Computed values

Calculations on Nb4Li2O11 in C2/m, #12 (pressurized to 3 GPa) with HSE06 yield a calculated band gap Eg of 4.11 eV.

With HSE06@PBE, we obtain for YLuO3 in P3m1, #156 (constrained to the LaYO3 lattice) a calculated band gap Eg of 5.27 eV.

Calculations on tetragonal perovskite VPbO3 with r2SCAN yield a calculated band gap Eg of 0.36 eV.

With PBE, we obtain for Zr2Ga in I4/mcm a calculated band gap Eg of 0.00 eV. As measured, it has a band gap of 0 eV (C16, a metal, no gap).

Calculations on AlSbO4 in P3121, #152 (+3% (0001) biaxial strain) with LAK yield a calculated band gap Eg of 3.25 eV.

With rev-vdW-DF2, we obtain for Ge2Sc2S5 in P-3m1 (on the lattice of Ge2Ga2S5) a calculated band gap Eg of 0.70 eV.

Calculations on MgY in Pm-3m, #221 (constrained to the YZn lattice) with r2SCAN yield a calculated band gap Eg of 0.00 eV.

Calculations on GaBNAs in P-6m2, #187 with LDA yield a calculated band gap Eg of 0.00 eV.

Calculations on rock-salt SmO (pressurized to 3 GPa) with LAK yield a calculated band gap Eg of 0.00 eV.

With HSE06, we obtain for Hf2ZrO6 in Immm a calculated band gap Eg of 5.19 eV.

Calculations on ferroelectric orthorhombic ZrO2 (-1.5% (001) biaxial strain) with PBE yield a calculated band gap Eg of 3.90 eV. When unstrained ZrO2 (phase not stated) is measured, the band gap is 5.6 eV.

Calculations on tetragonal TiBaO3 in P4mm, #99 (+0.5% (001) biaxial strain) with HSE06 yield a calculated band gap Eg of 3.12 eV. As measured, unstrained TiBaO3 (perovskite, P4mm) has a band gap of 3.22 eV.

With optB88-vdW, we obtain for V2Ta Laves phase in Fd-3m, #227 a calculated band gap Eg of 0.00 eV. Experiment gives V2Ta (Fd-3m) a band gap of 0 eV (C-15, a metal, no gap).

Calculations on pyrochlore Ti2Yb2O7 (+4.5% (001) biaxial strain, out-of-plane dimension fixed) with HSEsol (remark: 4f levels left out) yield a calculated band gap Eg of 3.80 eV.

With rev-vdW-DF2, we obtain for β-BiI a calculated band gap Eg of 0.57 eV. As measured, BiI (C2/m) has a band gap of 0.12 eV (at 316 K, by angle-resolved photoemission, on a single crystal).

Calculations on cubic ZrCaO3 in Pm-3m, #221 (starting from the Pm-3m structure) with PW91 yield a calculated band gap Eg of 3.30 eV.